Calculations on TiPdSi2 in Pmc21 (-0.5% biaxial strain in the (100) plane) with LDA (VWN) yield a calculated band gap Eg of 0.00 eV.

With DFT-LDA, we obtain for h-BN in P63/mmc (-3% biaxial strain in the (0001) plane) a volume of 8.1 A^3/atom. In the lab, unstrained BN (P63/mmc) shows a volume of 9.04 Å³/atom (diffraction).

Calculations on TiZr₂SiO₈ in I4̄m2, No. 119 with rigid-ion Morse (force field) yield a lowest optical-branch frequency at the BZ center (negative for an imaginary mode) of 99.72 cm-1.

Calculations on monoclinic indium(II) selenide (+2.25% strain along the [010] axis, no transverse cell relaxation) with PBE0@PBE yield a calculated direct band gap of 2.088 eV. In experiments on unstrained InSe (hexagonal layered), the smallest direct gap is 1.4 eV.